Simulation summary

r2SCAN meta-GGA run on La₂Pd₂Sn (space group P4/mbm) finished: mean atomic volume = 25 Å^3/atom
r2SCAN meta-GGA run on RbPtCu₅AlAs₂ (space group P3m1) finished: heat of formation = -0.3 eV atom⁻¹
r2SCAN+rVV10 run on Na₂SbAsTe₄ (space group P2/m) finished: magnetic moment = 0.0 μ_B/atom
r2SCAN meta-GGA run on Mn₄Fe₃CuAs₄ (space group Pm) finished: shear modulus = 44 GPa, Young modulus = 114 GPa
r2SCAN meta-GGA run on LaMgB₅O₁₀ (space group P2₁/c) finished: magnetic moment = 0.0 μ_B/atom
HSE06 hybrid DFT run on Sr2La2CoFeO8 (space group Amm2) finished: largest local moment = 3.91 μB, magnetic polarization J = 0.00 T, lowest energy among non-FM spin configurations, referenced to FM = -11 meV per magnetic atom
r2SCAN+rVV10 run on KTh₂O₂(001) (space group I4/mmm) finished: surface energy σ = 0.4 J/m2
r2SCAN meta-GGA run on PtSiSb (space group Pbca) finished: magnetic moment = 0.0 μ_B/atom
HSE06 hybrid DFT run on Ag₂₄(AsO₄)₇(PO₄) (space group P4̄) finished: heat of formation = -0.7 eV atom⁻¹
r2SCAN+rVV10 run on Mo₇Tc₂Sn (space group P4/nmm) finished: heat of formation = 0.0 eV atom⁻¹
a learned potential, on a structure that the potential relaxed and DFT didn't run on Ba₂Sr₂NiCu₄Ga (space group P2₁/m) finished: mean atomic volume of the structure optimised with a machine-learned potential and not with DFT = 26.76 Å^3/atom, energy of formation ΔEf from a machine-learned interatomic potential at the geometry optimized with that potential rather than DFT = -0.085 eV atom⁻¹, energy relative to competing phases from a machine-learning potential, on a geometry optimized with the potential but not with DFT = 65 meV per atom
r2SCAN+rVV10 run on Lu₂ZnSe₄ (space group Pnma) finished: heat of formation = -1.7 eV atom⁻¹
r2SCAN meta-GGA run on Ba₂ZnN₂(101) (space group I4/mmm) finished: surface energy σ = 0.6 J/m2
PBE0 run on zircon-type YVO₄ finished: mean atomic volume = 13 Å^3/atom; vs expt.: volume = 13.28 Å³/atom (diffraction)
HSE06 hybrid DFT run on CsNdSe₂ (space group R3̄m) (remark: 4f levels left out) finished: computed Eg^dir = 3.15 eV, computed fundamental gap including spin–orbit effects = 2.41 eV
r2SCAN meta-GGA run on inverse spinel Mg₂TiO₄ (space group Imma), point defect V_O× (remark: unsure) finished: vacancy-induced change in total magnetic moment = 0.00 μB
r2SCAN meta-GGA run on SrVTeO6 (space group P312), (10-10) surface (remark: may be polar) finished: surface energy σ = 0.5 J/m2
r2SCAN meta-GGA run on Zn₂Ga₂O₅ (space group Cmcm) finished: heat of formation = -1.8 eV atom⁻¹
r2SCAN meta-GGA run on Zn₂Ti₃O₈ (space group Pc) finished: mean atomic volume = 10 Å^3/atom
r2SCAN meta-GGA run on Ni₁₂Zn₃GaN₃ (space group R3̄m) finished: shear modulus = 67 GPa, Young modulus = 182 GPa
r2SCAN meta-GGA run on ordered Zr₀.₂Ti₀.₈N (space group I4/m), point defect Hᵢ finished: binding energy of a single interstitial H atom = -2.14 eV, ΔV on adding one H atom = 2.9 Å^3, M_tot(host cell + one H atom) − M_tot(host cell) = 0.00 μB
the study of a defect (r2SCAN, along one configuration coordinate) run on LiCuHgHfO₄ (space group P2/m), point defect Ni_Cu finished: acceptor emission bandwidth at RT = 0.47 eV, Huang–Rhys parameter S of the defect center = 9.3
harmonic phonons (r2SCAN, with PBEsol+U's Born charges) run on BeAl₇Ta₁₆O₄₈ (space group Cmmm), element: Be finished: lowest zone-centre optical mode frequency calculated with r2SCAN (negative if imaginary) = -295 1/cm, r2SCAN frequency of the highest-lying Γ phonon before the LO-TO correction = 855 1/cm, lowest r2SCAN vibrational frequency among modes that double the unit cell (negative for an imaginary mode) = -295 1/cm, most negative vibrational frequency with the r2SCAN meta-GGA (0 if all frequencies are real) = -295 1/cm, highest phonon frequency calculated with r2SCAN = 857 1/cm
G₀W₀@r2SCAN (with r2SCAN's spin-orbit coupling added) run on ordered Hg₀.₂Cd₀.₈Te (space group R3m) finished: computed smallest direct gap from G0W0 with spin-orbit coupling = 0.86 eV, computed Eg,dir − Eg (G0W0+SOC) = 0.00 eV